{"compound": "Sr₂CrN₃", "space_group": "#2", "system": "at 12 GPa", "method": "DFT (PBEsol)", "computed smallest direct gap [eV]": 0.589}
{"compound": "WReSe3Te", "space_group": "P3m1", "method": "rev-vdW-DF2", "density of states within about 0.2 eV of the Fermi level [states/eV per atom]": 0.536, "spin polarisation near the Fermi level [%]": 10.75, "largest spin moment on one atom [μB]": 0.293}
{"compound": "A15 trivanadium silicide", "method": "r²SCAN+rVV10", "density of states within about 0.2 eV of the Fermi level [states/eV per atom]": 1.407}
{"compound": "Ru5Rh", "space_group": "Pmm2", "system": "+4.5% uniaxial strain along [100], other dimensions held", "method": "DFT (LDA)", "density of states within about 0.4 eV of the Fermi level [states/eV per atom]": 0.987}
{"compound": "Bi₂SeTe₂", "system": "nanosheet, -1% uniaxial strain in its plane, at right angles to a shortest lattice vector", "method": "DFT (PBE)", "remark": "doubtful: the k-points may have missed a band edge, or a crossing of bands", "hole mass (harmonic mean over directions) [m_e]": 0.572}
{"compound": "YHg", "space_group": "#221", "system": "+1% biaxial strain in the (001) plane", "measured": "unstrained YHg (Pm-3m): volume 24.92 Å³/atom (diffraction)", "method": "vdW-DF-cx", "volume [Å³/atom]": 24}
{"compound": "ordered In₀.₅Al₀.₅N", "space_group": "#156", "system": "-3% uniaxial strain along [0001]", "method": "DFT (r2SCAN)", "hole mass (harmonic mean over directions) [m_e]": 0.590}
{"compound": "delta-AuSn", "space_group": "#194", "system": "+2% biaxial strain in the (10-10) plane", "method": "DFT (PBEsol)", "remark": "doubtful", "energy relative to the unstrained cell [meV/atom]": 3.644}
{"compound": "La₂PdNiGa₄", "space_group": "#38", "system": "+0.5% uniaxial strain along [010]", "method": "DFT (PBEsol)", "computed band gap [eV]": 0.0}
{"compound": "SiSn₂GeO₈", "space_group": "#35", "method": "SevenNet-0 (machine-learned potential)", "remark": "without LO-TO splitting", "top optical phonon [cm-1]": 793}
{"compound": "CaCdS₂O₈", "space_group": "#38", "system": "-1.2% uniaxial strain along [100]", "method": "DFT (PBEsol)", "mean electron mass [m_e]": 0.51}
{"compound": "ordered Ga₀.₅Al₀.₅As", "space_group": "#156", "system": "-2% biaxial strain in the (0001) plane", "method": "GFN1-xTB (tight binding)", "volume [Å³/atom]": 22}
{"compound": "AlBAs₂", "system": "nanosheet", "method": "DFT (PBEsol)", "ionization energy [eV]": 5.2}
{"compound": "ordered SnS₀.₅Se₀.₅", "system": "nanosheet", "method": "DFT (PBE)", "electron affinity [eV]": 3.3}
{"compound": "copper", "method": "DFT (LDA)", "density of states within about 0.2 eV of the Fermi level [states/eV per atom]": 0.287, "mean Fermi velocity [10⁵ m/s]": 11.18}
{"compound": "BiSbSe₂Te", "space_group": "#12", "system": "-1% uniaxial strain along [001]", "method": "PET-OMAD-S+D3(BJ) (machine-learned potential)", "volume [Å³/atom]": 27}
{"compound": "TiMoTe₄", "space_group": "#11", "system": "-3% biaxial strain in the (001) plane", "method": "PBE+D3(BJ)", "longest distance from Te to its first shell of neighbours [Å]": 2.788, "strain normal to the (001) plane [%]": 3.762}
{"compound": "CuPt-type GaAs₀.₅Sb₀.₅", "measured": "GaAs0.5Sb0.5 (alloy, F-43m): band gap 0.81 eV", "method": "rSCAN", "computed band gap [eV]": 0.0}
{"compound": "HfZrTi₂W₈", "space_group": "#156", "system": "-1.2% biaxial strain in the (0001) plane", "method": "DFT (PBE)", "volume [Å³/atom]": 18}
{"compound": "MgSnO₂", "space_group": "#187", "method": "DFT (PBEsol)", "energy of formation [eV/atom]": -1.6}
{"compound": "ZrMo5N6", "space_group": "C2/m", "method": "PET-OMAD-S (machine-learned potential)", "remark": "without LO-TO splitting", "top optical phonon [cm-1]": 617}
{"compound": "lead(II) fluoride", "space_group": "#225", "system": "+3% shear strain between [110] and [001]", "measured": "unstrained PbF2 (cubic, Fm-3m): band gap 5.0 eV", "method": "GW (G0W0@PBE)", "computed smallest direct gap [eV]": 6.512}
{"compound": "Ge2SSe", "system": "sheet", "method": "DFT (PBE)", "ionization energy [eV]": 4.7}
{"compound": "InGaAlP3", "space_group": "P3m1", "system": "P3m1 order with 17% unlike pairs", "method": "MACE-MPA-0 (machine-learned potential)", "volume [Å³/atom]": 23}